Calculated properties

Within PBEsol, a neutral As interstitial in RuPdAs (space group F-43m) (48-atom cell, from the pure elements) is found to have an energy of formation of 1.21 eV.
Within PBEsol, the B_C defect in TiTaCN (space group R3m, no. 160) (substitution level 1/7) is found to have a DOS near E_F (about ±0.4 eV) of 0.323 states/eV per atom.
ordered InAs0.2Sb0.8 (space group C2/m, no. 12) was studied in HSE06, where its DOS near E_F (about ±0.4 eV) equals 0.477 states/eV per atom.
Within r2SCAN, Sr4RhPt (space group C2/c) is found to have a DOS near E_F (about ±0.4 eV) of 0.453 states/eV per atom.
Mn substituting for V in VCr3 (space group P4/mmm) (1 in 8) was studied in N12, where its DOS near E_F (about ±0.4 eV) equals 0.716 states/eV per atom.
Within PBEsol+SOC, PbFCl-type HoSF is found to have a magnetization M of 1.28 Bohr magnetons per atom.
Within LDA, LaVO4 (lanthanum orthovanadate) (space group P4/nbm, no. 125) is found to have a theoretical lowest direct band-gap energy E_dir of 2.522 eV.
Ba3MgO (space group Pm-3m) was studied in r²SCAN+SOC, where its DOS near E_F (about ±0.4 eV) equals 0.868 states/eV per atom.
Zn substituting for Sc in wolframite-type ScTaO4 (space group P2/c) (1 in 4) was studied in r2SCAN, where its substitutional energy equals 8.18 eV.
PuOsB4 (space group Cmmm) was studied in LDA (remark: not the ground state), where its DOS near E_F (about ±0.4 eV) equals 0.899 states/eV per atom, its spin polarisation in the vicinity of the Fermi level equals 70.64 % and its maximum local spin moment equals 4.181 μ_B.
Within MS0, the (110) surface of TiTaCo2 (space group P4/mmm) (4.0 Å film) (remark: doubtful: it includes the strain energy of another functional's geometry) is found to have a surface energy γ of 2.41 J/m2.
In experiments on bulk PbO (P4/nmm), the smallest direct gap is 2.84 eV (300 K, optical absorption). A free-standing 2D crystal of PbO (lead monoxide) (space group P6_3mc, no. 186) (layer count 1) was studied in HSE06, where its theoretical lowest direct band-gap energy E_dir equals 3.409 eV and its hole conductivity effective mass (directional harmonic mean) equals 1.479 m_e.
In experiments on undoped GaAs0.5Sb0.5 (alloy, F-43m), the band gap is 0.81 eV. Within r²SCAN0, P substituting for Sb (site 3 of 4) in Ga2AsSb (space group P1) (1 in 8) is found to have a theoretical widest band gap in the vicinity of the Fermi level of 1.774 eV and a theoretical occupied-unoccupied gap of 1.774 eV.
The Ni_P defect in wurtzite-derived Zn2PN3 (12.5% Ni doping) was studied in r2SCAN, where its net spin magnetization integrated over the cell equals 1 μ_B and its maximum local spin moment equals 0.604 μ_B.
Within PBEsol, the Ni_Zn defect in hexagonal zinc telluride (space group P6_3mc, no. 186) (substitution level 1/18) is found to have a substitutional energy of 1.48 eV.
Within HSE06, the (11-20) surface plane of Be2Zn3Se5 (space group R3m, no. 160) (slab thickness = 7.7 Å) is found to have an average distance from each atom to its closest neighbor of 2.297 Å, a geometric slab thickness excluding atomic radii of 6.509 Å and a separation of the closest pair of atoms of 2.148 Å.